Calculated properties

Compound, Symmetry, Case, Functional, Remark, Result, measured
molybdenum phosphide (MoP), "P-6m2, No. 187", under 10 GPa pressure, DFT-PBEsol, -, ΔV/V0 -3.857 %, -
intermetallic InAl2Bi3, "I-4m2, No. 119", -, DFT-PBEsol, without LO-TO splitting, highest phonon wavenumber at q = 0 (without LO–TO splitting) 292 cm-1, -
wurtzite-derived zinc silicon nitride, -, under 5 GPa pressure, DFT (LDA), -, enthalpy with the R3m phase taken as zero -322.3 meV atom⁻¹, -
perovskite-type rubidium niobate, "Amm2, No. 38", uniaxial [001] strain of -1.2%, DFT-PBEsol, without LO-TO splitting, highest phonon wavenumber at q = 0 (without LO–TO splitting) 574 cm-1, -
intermetallic Ag2In3, "C2/m, No. 12", -, PBEsol+D3(BJ), -, calculated energy band gap 0.0 eV, -
cubic zinc selenide, -, uniaxial [111] strain of +1%, DFT-PBEsol, -, frequency of the lowest Γ-point optical mode (negative values denote imaginary frequencies) 206.4 cm-1, -
Mn6PbGeC2, "P4/mmm, No. 123", -, PW91, -, total magnetic moment per atom 0.8 Bohr magnetons per atom, -
SnGe2SiO8, Cmmm, -1% uniaxial strain along [100], DFT-PBEsol, without LO-TO splitting, highest phonon wavenumber at q = 0 (without LO–TO splitting) 839 cm-1, -
GaAlAs2 (gallium aluminum arsenide), "P-4m2, No. 115", -3% (001) biaxial strain, DFT-PBEsol, doubtful, static dielectric constant ε0 13, -
intermetallic Cu2Al3, "Immm, No. 71", uniaxial [100] strain of -0.8%, EAM (force field), -, energy difference ΔE with respect to the unstrained lattice 0.616 meV atom⁻¹; longitudinal stress in uniaxial tension (+) or compression (−) -1.840 GPa, -
K2As2SnS6, "P-3, No. 147", uniaxial [11-20] strain of +1.5%, HSE03, -, calculated energy band gap 1.9 eV, "unstrained K2As2SnS6 (P-3): band gap 1.89 eV (powder, diffuse reflectance)"
Ga2TeSe, -, "isolated sheet, strained +0.5% along both in-plane axes", hybrid DFT (HSE06), -, calculated energy band gap 2.0 eV, -